Calculated properties

| crystal | space group | system | theory | remark | theoretical band gap [eV] | measured |
|---|---|---|---|---|---|---|
| BaAg2GaGe | - | (100) slab, with a thickness of about 9 Å, orientation given in the ordered crystal's own axes | DFT-r2SCAN | - | 0.0 | - |
| rhombohedral Al2B4N5P | R3 | - | GW (G0W0 from r²SCAN) | - | 2.9 | - |
| Mg5In2Sn2 | - | (001) slab, approximately 12 Å thick, indexed in the ordered unit cell, with Cd on the outermost In sites | HISS | - | 0.0 | - |
| tetragonal Co3NiCu3 | I4mm | - | DFT-PBEsol | - | 0.0 | - |
| tetragonal Fe2PtPdGaSi | P4mm | - | DFT-PBEsol | - | 0.0 | - |
| (100) tetragonal Ag2AlBSe4 surface | I-4 | d_slab = 14.4 Å | HSE03 | - | 1.3 | - |
| (010) orthorhombic Na2PtS2 surface | Immm | d_slab = 9.9 Å | DFT-HSE06 | - | 0.8 | - |
| (110) monoclinic Ta2SnO6 surface | C2/m | d_slab = 10.6 Å | HISS | - | 4.2 | - |
| hexagonal Zr3Ir2AuAl3 | P-62m | - | DFT-PBEsol | - | 0.0 | - |
| (001) orthorhombic FeZn2 surface | Cmcm | d_slab = 8.4 Å | DFT-r2SCAN | - | 0.0 | - |
| (100) orthorhombic nickel monosilicide surface | Pmmn | d_slab = 4.4 Å | DFT-r2SCAN | - | 0.0 | bulk NiSi (Pnma): band gap 0 eV (a metal, no gap) |
| trigonal cadmium diiodide | P-3m1 | free-standing 2D crystal, 2-layer-thick film | HSE06+D3 | - | 3.4 | bulk CdI2 (P63mc): band gap 3.47 eV (an indirect gap, at an unstated temperature, from the absorption edge) |
| Ca2Fe2P2CN | Imma | - | DFT-HSE06 | - | 0.0 | - |
| (100) tetragonal Pd8Au surface | I4/mmm | d_slab = 4.1 Å | HSEsol | - | 0.0 | - |
| monoclinic Ca3Mg2Al7 | C2/m | - | DFT-HSE06 | - | 0.0 | - |
| tetragonal Mg4RhNi | P4/mmm | - | DFT-HSE06 | - | 0.0 | - |
| CaHgBr2 | R-3m | (11-20) surface, 6.2 Å film | DFT-r2SCAN | - | 3.6 | - |
| (110) cubic Nb2MoCo surface | Fm-3m | d_slab = 4.4 Å | DFT-r2SCAN | - | 0.0 | - |
| (11-20) hexagonal ZrNiSi surface | P6_3mc | d_slab = 6.0 Å | DFT-HSE06 | - | 0.0 | - |
| Ag3Al | - | (11-20) slab, around 9 angstroms thick, outermost silver swapped out for gold | HSE12s | - | 0.0 | - |
| Sc4Ag2CuAl | R-3m | (11-20) surface, 4.7 Å film | DFT-HSE06 | - | 0.0 | - |
| Ta2Rh2In | - | (001) slab, with a thickness of about 8 Å, orientation given in the ordered crystal's own axes | rVV10 | - | 0.0 | - |
| orthorhombic caesium lead triiodide | Cmcm | - | DFT-HSE06 | - | 3.1 | - |
| FePt2 | - | (10-10) slab, around 13 angstroms thick, outermost iron swapped out for chromium | HISS | - | 0.0 | - |
| hexagonal CaMgIn | P-62m | - | SG4 | - | 0.0 | - |
| hexagonal CaCu2Al | P6_3/mmc | - | DFT-HSE06 | - | 0.0 | - |
| trigonal PbB2O3F2 | P31m | free-standing 2D crystal, layer number N = 1 | TASK | doubtful | 5.5 | - |
| AgCuIn2TeS3 | Cm | - | r²SCANh | - | 0.8 | - |
| (010) orthorhombic InGa4As4Sb surface | Imm2 | d_slab = 8.3 Å | HSE12 | - | 1.6 | - |
| Ag2SnSTe2 | Cmc21 | (100) surface, 13.2 Å film | r²SCAN+D3(BJ) | - | 0.6 | - |
| CuC4N6 | P42/mnm | - | HSEsol | - | 3.4 | - |
| (001) orthorhombic CsYbI3 surface | Pnma | d_slab = 4.2 Å | HSEsol | 4f levels left out | 4.1 | - |